Computed values

| formula | space group | case | theory | remark | result | expt. |
|---|---|---|---|---|---|---|
| PbTe$_3$ | P4/nmm | P at the Te position (next to 6 Te), on 1 of 24 sublattice sites | r²SCAN | - | substitutional energy 0.9 eV | - |
| Rb$_2$PoCl$_6$ (101) surface | I4/m | film 17.9 angstroms in thickness | HSE | - | surface formation energy 0.0 J m⁻² | - |
| Ga$_3$NPAs | Cm | Sb at the As position (site 1 of 2), on 1 of 6 sublattice sites | HSE | doubtful: it includes the strain energy of another functional's geometry | substitutional energy 1.1 eV | - |
| PbAt$_2$ | P6$_3$mc | isolated sheet, 2 monolayers | DFT-LDA | - | m$_e$* 0.17 m_0 | - |
| Cd$_5$Se$_4$Te (100) surface | I$\bar{4}$ | film 19.5 angstroms in thickness | DFT-LDA | - | ionization potential 5.7 eV | - |
| TiV$_3$ | Fm$\bar{3}$m | Hf at the Ti position, on 1 of 8 sublattice sites | HSE | - | N(E) within ~0.4 eV of E$_F$ 1.284 states/eV per atom | - |
| Rh4Pt5Zn | P4/mmm | (110) surface, 7.7 Å film | HSE | - | work function 5.4 eV | - |
| La$_2$ZnPtO$_6$ (11$\bar{2}$0) surface | R$\bar{3}$ | film 11.4 angstroms in thickness | r²SCAN | - | electron affinity 4.7 eV | - |
| AuAg | P$\bar{3}$m1 | neutral vacant Au site, 36-atom supercell | r²SCAN | doubtful | N(E) within ~0.4 eV of E$_F$ 0.310 states/eV per atom | - |
| chalcopyrite ZnGeAs2 | I-42d | - | GGA-PBEsol | - | ρ 5.326 g/cm3; average nearest-neighbor distance ⟨d$_{NN}$⟩ 2.441 Å; lattice parameter along the a axis 5.661 Å; unit-cell edge length c 11.20 Å; average distance from Ge to its 4 nearest neighbors 2.447 Å | density = 5.32 g/cm³ (chalcopyrite), a = 5.67, c = 11.15 Å |
| Pt3Ni5Ge3Si5 | Cm | Ru substituting for Ni (next to 3 Ge, 3 Ni, 1 Pt and 3 Si), 1 in 10 | GGA-PBEsol | - | N(E) within ~0.4 eV of E$_F$ 0.295 states/eV per atom | - |
| SrAl$_2$S$_4$ | Cccm | neutral vacant Sr site, pure-element reservoirs, 28-atom supercell | SevenNet-0 (machine-learned potential) | - | defect formation energy 6.6 eV | - |
| Hf$_2$IrPd | - | film, in (001) orientation,, thickness: approx. 9 Å, indexing: ordered cell, substitution: Rh for outermost Ir | HISS | - | work function 4.1 eV | - |
| SrGa$_2$S$_4$ | I422 | - | r²SCAN | - | directional harmonic mean hole mass ⟨1/m$_h$*⟩⁻¹ 0.866 m_0; Voigt–Reuss–Hill shear modulus 25.05 GPa; Young's modulus (Voigt–Reuss–Hill average) 62.09 GPa; elastic stiffness constant C$_{11}$ 61.11 GPa; elastic stiffness constant C$_{12}$ 24.02 GPa; elastic stiffness constant C$_{13}$ 19.25 GPa | - |
| Zr2V3Ru | P63/mmc | (10-10) surface, 9.0 Å film | PET-OMAD-S (machine-learned potential) | - | surface formation energy 2.2 J m⁻² | - |
| Ca2CuO2Cl2 | I4/mmm | - | MACE-MPA-0 (machine-learned potential) | - | E$_{form}$ -2.2 eV atom⁻¹ | - |
| GeI$_2$ | R$\bar{3}$m | - | HISS | - | calculated direct gap E$_g$,dir 2.888 eV; directional harmonic mean hole mass ⟨1/m$_h$*⟩⁻¹ 1.424 m_0 | GeI2 (P-3m1): band gap = 2.59 eV (optical measurement) |
| C15 NbCr$_2$ | - | - | rVV10 | - | N(E) within ~0.4 eV of E$_F$ 1.153 states/eV per atom | - |
| Ta$_3$WCu$_4$Al$_4$ | Cm | neutral vacant Ta site (next to 7 Al, 5 Cu and 4 Ta), pure-element reservoirs, 36-atom supercell | PET-MAD-S 1.6 (machine-learned potential) | - | defect formation energy 3.0 eV | - |
| Au$_5$Cu | P4/mmm | - | AM05 | - | V/N 16 Å³ per atom | - |
| RhTeBr | - | neutral Te antisite on the Br site in a sheet, 36-atom supercell | GGA-PBEsol | - | thickness between the outermost atoms 4.979 Å; average outward relaxation of the first-neighbor shell around the defect 0.049 Å; max. displacement of host atoms 0.129 Å | - |
| CaMgZn$_2$Al (100) surface | I$\bar{4}$m2 | film 12.6 angstroms in thickness | HSE | doubtful: it includes the strain energy of another functional's geometry | surface formation energy 1.0 J m⁻² | - |
| AuAgIn | P3m1 | Pb at the In position (site 4 of 4), on 1 of 16 sublattice sites | DFT-LDA | doubtful: it includes the strain energy of another functional's geometry | substitutional energy 0.9 eV | - |
| Ta$_4$NbW (110) surface | P4/mmm | film 9.2 angstroms in thickness | TM | - | work function 4.8 eV | - |
| BaMgH$_4$ (110) surface | Cmcm | film 7.9 angstroms in thickness | HISS | - | electron affinity 0.8 eV | - |
| B1 CdSe | - | Sb at the Cd position, on 1 of 16 sublattice sites | MACE-MPA-0+D3(BJ) (machine-learned potential) | - | substitutional energy 0.3 eV | - |
| AgCu5 | Cmmm | (010) surface, 5.5 Å film | GGA-PBEsol | - | N(E) within ~0.2 eV of E$_F$ 0.362 states/eV per atom | - |
| TiO$_2$-II (110) surface | Pbcn | film 10.5 angstroms in thickness | vdW-DF3-opt1 | - | ionization potential 7.4 eV | TiO2 (P42/mnm): ionisation energy = 8.2 eV ((110) face) |
| Co$_8$Pt | I4/mmm | - | DFT-LDA | - | N(E) within ~0.4 eV of E$_F$ 1.215 states/eV per atom; spin polarization around the Fermi energy -53.89 %; highest spin magnetic moment among all atomic sites 1.671 μ_B | - |
| Ra$_2$LuMoO$_6$ | Fm$\bar{3}$m | - | PET-MAD-S 1.6 (machine-learned potential) | - | V/N 15 Å³ per atom | - |
| RbSrSb | P4/nmm | (100) surface, 14.0 Å film | LAK | doubtful: it includes the strain energy of another functional's geometry | surface formation energy 0.4 J m⁻² | - |
| Ti$_2$Nb$_8$Ge$_3$Si$_3$ | P1 | neutral H at an interstitial site, 32-atom supercell | HSE | - | N(E) within ~0.4 eV of E$_F$ 0.456 states/eV per atom | - |